monoclinic AgVF6 (C2/m, No. 12), +2% uniaxial strain parallel to [010]; HSE; theoretical smallest direct gap: 2.131 eV
orthorhombic ZrTiMoN3 (Imm2, No. 44); GGA-PBEsol; formation energy: -1.38 eV per atom
tetragonal BaCaPt2N2 (P-4m2, No. 115); rev-vdW-DF2 (remark: doubtful: it includes the strain energy of another functional's geometry); formation energy: -0.78 eV per atom
In2S3 (C2/m), on the lattice of Sc2S3; RS-DDH; theoretical band gap: 1.78 eV [measured: unstrained In2S3 (I41/amd): band gap 2.12 eV (powder, optical characterisation)]
tetragonal ZrInGa2 (I-4m2, No. 119); HSE; formation energy: -0.46 eV per atom
orthorhombic RuCu (Amm2, No. 38); optB86b-vdW; volume: 12.7 Å³ per atom
Ag2Al2S3Te (C2); r²SCAN; lattice constant a: 12.04 Å; lattice constant b: 5.794 Å; lattice constant c: 6.031 Å; density: 4.390 g/cm³; mean distance to the nearest neighbour: 2.382 Å; β of the conventional cell: 117.4 °
rhombohedral Sc5Ga3N8 (R-3m, No. 166); PET-MAD-S 1.6 (machine-learned potential); shear modulus (Hill average): 119.1 GPa; Young's modulus (Hill average): 302.9 GPa; elastic constant C11: 436.1 GPa; elastic constant C12: 138.9 GPa; elastic constant C13: 102.4 GPa; elastic constant C33: 433.8 GPa
Ga5N2AsSb2 (Cm); r²SCAN; mean distance from the Ga site to its first shell of neighbours: 2.048 Å
Ba2Ag2Cd2S5 (C2/m); GGA-PBEsol; mean electron effective mass: 0.22 electron masses
LiRuSb2O6 (R3); PBEsol+DMFT; largest lasting moment of a d shell in the paramagnet: 0.718 μB; largest instantaneous moment of a d shell: 1.407 μB; mass enhancement of the quasiparticles: 2.214
tetragonal Ga4AlN4As (I-4m2, No. 119), under 5 GPa; HSE12; density of states within about 0.2 eV of the Fermi level: 0.032 states/eV per atom
monoclinic InSbTe2 (C2/m, No. 12); HSEsol; volume: 30.7 Å³ per atom
orthorhombic Ti2GaGe3 (Amm2, No. 38), biaxially strained by +2.4% in the (001) plane; HSEsol; theoretical band gap: 0.00 eV
tetragonal Hf2Mo2CN3 (P4/mmm, No. 123); r²SCAN; formation energy: -0.95 eV per atom
cubic PtPd6Cu (Fm-3m, No. 225); r²SCAN; volume: 14.6 Å³ per atom
cubic Mg4SnGeO8 (F-43m, No. 216); GGA-PBEsol; mean electron effective mass: 0.29 electron masses
trigonal GeBi4Te7 (P-3m1, No. 164), biaxially strained by -3% in the (0001) plane; rVV10; lowest optical phonon at the zone centre (negative if imaginary): 15.32 cm⁻¹
tetragonal MgLaMn2Al (I-4m2, No. 119); HSE (remark: doubtful: it relaxed to a cell whose proportions differ from the given one's by over 8%); theoretical band gap: 0.00 eV
monoclinic SnGeO4 (P2_1/c, No. 14); GGA-PBEsol; highest zone-centre vibration of the computed cell: 699.1 cm⁻¹; energy of mixing from SnO2 and GeO2 in the Pa-3 structure: -2.555 meV/atom
tetragonal In2PdNi (P4/mmm, No. 123); GGA-PBEsol; elastic Debye temperature: 254.8 K
trigonal InGaAlP3 (P3m1, No. 156); r²SCAN; hole mass (harmonic mean over directions): 0.274 m_e
tetragonal BaMg4Ge2Si (P4/mmm, No. 123); HSE; bulk modulus: 52 GPa
rhombohedral Ni2SnSb (R-3m, No. 166), keeping the Au2SnSb lattice; MACE-MPA-0 (machine-learned potential); lowest optical phonon at the zone centre (negative if imaginary): -90.74 cm⁻¹